DFT results

According to HSE06, Au incorporated on the Mo sublattice in beta-molybdenum monoboride (7.14% Au-doped) has a N(E) within ~0.4 eV of E_F of 0.325 states/eV per atom.

According to GGA-PBEsol, Ge incorporated on the Al sublattice in CaGa3Al [I4mm] (1-in-9 replacement) has a N(E) within ~0.4 eV of E_F of 0.261 states/eV per atom.

According to HSE03, Zr substituting for Cu in TiCu2Al [Fm-3m] (1 in 16) has a N(E) within ~0.4 eV of E_F of 0.428 states/eV per atom.

At the LDA level, Rh18BiP11 [C2] shows a N(E) within ~0.4 eV of E_F of 0.426 states/eV per atom.

According to GGA-PBEsol, a neutral vacant Ni site in RhCoNiAl [I-4m2] (32-atom supercell) has a N(E) within ~0.4 eV of E_F of 1.182 states/eV per atom, a spin polarisation of the electronic states near the Fermi level of -42.65 % and a largest single-site spin moment (m_max) of 1.281 Bohr magnetons.

At the r2SCAN+rVV10 level, Pd incorporated on the Pt sublattice (site 1 of 2) in D022 VPt3 [I4/mmm] (1-in-24 replacement) shows a N(E) within ~0.4 eV of E_F of 0.830 states/eV per atom, a spin polarisation of the electronic states near the Fermi level of 36.10 %, a net magnetic moment of the simulation cell (spin only) of 7.923 Bohr magnetons and a largest single-site spin moment (m_max) of 1.312 Bohr magnetons.

At the r2SCAN+D3(BJ) level, a neutral vacant C site (site 1 of 2) in Ti4C3O [Cmmm] (32-atom supercell) shows a N(E) within ~0.4 eV of E_F of 0.337 states/eV per atom.

According to GGA-PBEsol, Hf substituting for Ta in Ba2TiTaO6 [Fm-3m] (1 in 4) has a N(E) within ~0.4 eV of E_F of 0.197 states/eV per atom.

According to r2SCAN+D3(BJ), a neutral Te antisite on the Sn site (site 3 of 3) in ZrSn3S7Te [P3m1] (36-atom supercell) has a N(E) within ~0.4 eV of E_F of 0.179 states/eV per atom.

According to HSE06, Ge incorporated on the Sb sublattice (next to 3 Pt) in Ba2PtCuSb2 [P-6m2] (1-in-8 replacement) has a N(E) within ~0.4 eV of E_F of 0.280 states/eV per atom.

According to PBEsol+SOC, Ti2Co3Ni4Al5 [P4mm] has a N(E) within ~0.4 eV of E_F of 0.707 states/eV per atom.

According to LDA, In substituting for Ti (3-fold site) in Ti2Mo2S7Te [P3m1] (1 in 8) has a N(E) within ~0.4 eV of E_F of 0.323 states/eV per atom, a spin polarisation of the electronic states near the Fermi level of 2.40 %, a net magnetic moment of the simulation cell (spin only) of 1.149 Bohr magnetons and a largest single-site spin moment (m_max) of 0.322 Bohr magnetons.

According to r²SCAN, FePd3 [I4/mmm] has a N(E) within ~0.4 eV of E_F of 0.656 states/eV per atom, a spin polarisation of the electronic states near the Fermi level of -40.42 % and a largest single-site spin moment (m_max) of 3.570 Bohr magnetons. As measured, FePd3 (ordered AuCu3 type, Pm-3m) has an ordered moment of 2.73 μB (for Fe).

According to r2SCAN+rVV10, Sn incorporated on the Ga sublattice in Ba3Ga2Si4 [C2/m] (1-in-6 replacement) has a N(E) within ~0.4 eV of E_F of 0.400 states/eV per atom.

According to HISS, Ca incorporated on the Pt sublattice in Cr3Si-type Nb3Pt (1-in-8 replacement) has a N(E) within ~0.4 eV of E_F of 0.696 states/eV per atom.

At the r²SCAN level, a neutral vacant Nb site (next to 1 Al, 7 Mo and 6 Nb) in Nb6Mo5Al [C2/m] (24-atom supercell) shows a N(E) within ~0.4 eV of E_F of 0.749 states/eV per atom.

According to HSEsol, Ni2AuSn2 [P3m1] has a N(E) within ~0.4 eV of E_F of 0.284 states/eV per atom.

At the GGA-PBEsol level, BaSrCaLaTe4 [P2/m] shows a N(E) within ~0.4 eV of E_F of 0.359 states/eV per atom, a Voigt–Reuss–Hill shear modulus of 22.81 GPa, a Hill-averaged Young's modulus of 57.85 GPa, a highest Γ-point phonon frequency of the simulation cell of 179.8 cm⁻¹, an alloy formation enthalpy from the P2/m parent compounds Ba2CaLaTe4 and Sr2CaLaTe4 of 4.756 meV/atom and a Poisson's ratio ν_H in the Hill approximation of 0.268.

At the r²SCAN level, a neutral Ru antisite on the Si site in Ru3GeSi2 [P4/mmm] (24-atom supercell) shows a N(E) within ~0.4 eV of E_F of 0.305 states/eV per atom.

At the HSE06 level, Ni incorporated on the Cd sublattice in rock-salt cadmium selenide (1-in-16 replacement) (remark: doubtful: the average over energy may be far from the value at the Fermi level itself, and can even change the other way) shows a N(E) within ~0.4 eV of E_F of 0.078 states/eV per atom.

According to LDA, Pt3Ni5GeSi3 [Pm] has a N(E) within ~0.4 eV of E_F of 0.248 states/eV per atom.

According to rMS-RPBEl, RuCu4Al2 [I4mm] has a N(E) within ~0.4 eV of E_F of 0.663 states/eV per atom.

At the HSE06+D3(BJ) level, P incorporated on the As sublattice (3-fold site) in As3Se2 [R-3m] (1-in-21 replacement) shows a N(E) within ~0.4 eV of E_F of 0.331 states/eV per atom.

According to GGA-PBEsol, Sr2Rh3PtGa4 [P-4m2] has a N(E) within ~0.4 eV of E_F of 0.402 states/eV per atom.

At the optB88-vdW level, TaNb2WS8 [Pmm2] shows a N(E) within ~0.4 eV of E_F of 0.550 states/eV per atom.

At the r²SCAN level, Cu2BeGeSe3Te [Cm] shows a N(E) within ~0.4 eV of E_F of 0.150 states/eV per atom.

At the r²SCAN level, a neutral vacant Hf site in Ba2HfMoO6 [Fm-3m] (40-atom supercell) (remark: doubtful) shows a N(E) within ~0.4 eV of E_F of 0.130 states/eV per atom, a spin polarisation of the electronic states near the Fermi level of 79.75 %, a net magnetic moment of the simulation cell (spin only) of 3.999 Bohr magnetons and a largest single-site spin moment (m_max) of 0.884 Bohr magnetons.

According to OFR2, neutral interstitial Pd in Y4Pd3Cu [Pmm2] (32-atom supercell) has a N(E) within ~0.4 eV of E_F of 0.669 states/eV per atom.

At the LDA level, Cr4Ru8Be3Sn [Pm-3m] shows a N(E) within ~0.4 eV of E_F of 0.785 states/eV per atom, a spin polarisation of the electronic states near the Fermi level of 33.93 %, a Voigt–Reuss–Hill shear modulus of 110.3 GPa, a Hill-averaged Young's modulus of 292.5 GPa, a highest Γ-point phonon frequency of the simulation cell of 406.5 cm⁻¹ and a largest single-site spin moment (m_max) of 0.784 Bohr magnetons.

According to optPBE-vdW, a neutral Rh-on-Co antisite in Ti4RhCo [P4/mmm] (24-atom cell) has a N(E) within ~0.4 eV of E_F of 0.804 states/eV per atom.

According to WC, a neutral vacant Si site (next to 4 Mo, 5 Si and 1 W) in NbWMo2Si8 [I4/mmm] (24-atom supercell) has a N(E) within ~0.4 eV of E_F of 0.412 states/eV per atom.

At the LDA (VWN) level, a neutral vacant Au site (site 2 of 5) in Mg2Au9 [P-1] (33-atom supercell) shows a N(E) within ~0.4 eV of E_F of 0.281 states/eV per atom.